When Cs3Bi2I6Br3 (P-3m1) is measured, the optical gap is 2.05 eV (powder, diffuse reflectance). When Cs3Bi2I6Br3 (P-3m1) is calculated with HSE06, the calculated band gap is 2.5 eV.
When a (10$\bar{1}$)-oriented surface of Li$_{3}$CoMn$_{2}$O$_{6}$ (C2, No. 5) is calculated with r²SCAN, the adsorption energy of H2O on a metal or metalloid ion is -0.51 eV, the adsorption energy of CO on a metal or metalloid ion is -0.81 eV and the adsorption energy of CO on a metal or metalloid ion less that of H2O is -0.30 eV.